DFT results

NbAu$_{2}$ (P6/mmm, #191) by MS2 → atomic volume 16.8 A^3/atom; vs expt.: volume 16.89 Å³/atom (diffraction)
titanium tin carbide MAX phase by vdW-DF2 → atomic volume 16.0 A^3/atom
cubic BaTiO3 (Pm-3m) by r²SCAN+D4 → atomic volume 12.7 A^3/atom; vs expt.: volume 13.61 Å³/atom (diffraction)
NiSO4 (Cmcm) by vdW-DF-cx → atomic volume 10.5 A^3/atom; vs expt.: volume 10.68 Å³/atom (diffraction)